Computed values

[G0W0 from r2SCAN, before the exciton] wolframite-type zinc tungstate: calculated QP gap E_g (G₀W₀, no e–h interaction) = 4.59 eV
[HSE06+D3] Hg₅Te₄Se in No. 160: ΔE_f = -0.2 eV/atom
[HSE] Ba₂OI₂ in No. 72: calculated minimum direct band gap = 4.36 eV
[r²SCAN] antiperovskite Co₃ZnC: ΔE_f = 0.1 eV/atom
[GW (G0W0 from HSE06)] Sr2Sc2O5 in Ima2: calculated band gap = 5.7 eV
[G0W0 from r2SCAN] Ba₂ZnSi₂O₇ in No. 15: calculated difference between the direct and fundamental G0W0 band gaps without excitonic effects = 0.17 eV
[r2SCAN+U] lithium cuprate (Li₂CuO₂) in No. 71: highest magnetic moment on any atom = 0.66 μB, saturation magnetization = 0.00 T, energy advantage of parallel spin alignment over the best alternative arrangement = -3 meV per magnetic atom [observed: ordered moment 0.92 μB (for Cu, very low temperature), saturation moment per atom 0.198 μB (single crystal, in a saturating field, 1.45 K, pulsed-field magnetization to 60 T)]
[r2SCAN+rVV10] Na₆(PO₄)₂·H₂O in No. 15: ΔE_f = -2.2 eV/atom
[r²SCAN] Ta₂VO₆ in No. 136: density = 8.15 g/cm^3, decomposition energy ΔE_d (compound minus competing phases) = -46 meV atom⁻¹, crystal binding energy relative to isolated atoms = 7.15 eV/atom
[GGA-PBEsol] C40 tantalum digermanide: net spin moment = 0.0 μB/atom
[r²SCAN] Na2Mg(SO4)2 in P-3, (01-11) surface: E_surf = 0.3 J m⁻²
[r²SCAN] RaSiN₂ in No. 64: net spin moment = 0.0 μB/atom
[AFQMC on cohesion (with the RPA's size correction)] Mg₂Sn₂AsP₃ in No. 5: cohesive energy from auxiliary-field quantum Monte Carlo = 3.35 eV/atom, correlation fraction of the cohesive energy (E_coh^corr/E_coh) = 47 %
[GGA-PBEsol] ZrTi2S in Cmcm: density = 5.74 g/cm^3, decomposition energy ΔE_d (compound minus competing phases) = -47 meV atom⁻¹, density of states at the Fermi level = 0.66 per eV per atom
[UppASD on a fit to orders in HSE06] Ba₃FeNb₂O₉ in No. 164: T_N used for spin dynamics = 6.0 K
[r²SCAN] beta-gallium oxyhydroxide: atomic volume = 8 Å^3/atom [observed: GaO(OH) (Pnma): volume 8.19 Å³/atom (diffraction)]
[HSE] Ba₂LaCu₂TaO₈ in No. 123: net spin moment = 0.0 μB/atom
[r2SCAN+rVV10] nickel phosphorus triselenide (NiPSe₃) in No. 12: atomic volume = 21 Å^3/atom
[r²SCAN] Sc₆SbSe₄ in No. 63: density = 4.98 g/cm^3, decomposition energy ΔE_d (compound minus competing phases) = 43 meV atom⁻¹, crystal binding energy relative to isolated atoms = 4.88 eV/atom, density of states at the Fermi level = 0.61 per eV per atom
[r²SCAN] Tl₂HgSnSe₄ in No. 121, (110) surface (remark: may be polar): E_surf = 0.5 J m⁻²
[r2SCAN+U] RbMnF₄·H₂O in No. 15: G-modulus = 13 GPa, elastic modulus = 33 GPa
[r²SCAN] ThRu₂Ge₂ in No. 139: B_0 = 163 GPa
[r²SCAN] Y₄GaS₂ in No. 63: B_0 = 78 GPa
[r²SCAN] CoNiGa2 in P4/mmm: G-modulus = 72 GPa, elastic modulus = 191 GPa